{"compound": "Mn2CrSiS6", "space_group": "R3", "method": "DFT (PBEsol)", "volume [A^3/atom]": 15.0}
{"compound": "CoFe", "space_group": "P-3m1", "method": "HSE06 hybrid DFT", "volume [A^3/atom]": 11.8, "expt.": "CoFe (Pm-3m): volume = 11.66 Å³/atom (diffraction)"}
{"compound": "β-MoB", "space_group": "Cmcm", "method": "PET-MAD-S 1.6 (machine-learned potential)", "volume [A^3/atom]": 10.3, "expt.": "MoB (I41/amd): volume = 10.23 Å³/atom (diffraction)"}
{"compound": "ZrTaNb", "space_group": "P3m1", "system": "-1.2% biaxial strain in the (0001) plane", "method": "WC", "volume [A^3/atom]": 18.7}
{"compound": "NiAuAgIn", "space_group": "F-43m", "method": "MACE-MPA-0 (machine-learned potential)", "volume [A^3/atom]": 16.9}
{"compound": "C5H4N2O3S2", "space_group": "P-1", "system": "at 2 GPa", "method": "HSE06+D3", "volume [A^3/atom]": 10.1, "expt.": "C5H4N2O3S2 (P-1) at ambient pressure: volume = 11.38 Å³/atom (293 K, diffraction)"}
{"compound": "HfMn2As2", "space_group": "I4/mmm", "system": "+0.5% biaxial strain in the (110) plane", "method": "HSE06 hybrid DFT", "volume [A^3/atom]": 14.6}
{"compound": "LaCrCl2F4", "space_group": "I4/mmm", "system": "+1% biaxial strain in the (001) plane", "method": "r²SCAN+rVV10", "volume [A^3/atom]": 23.2}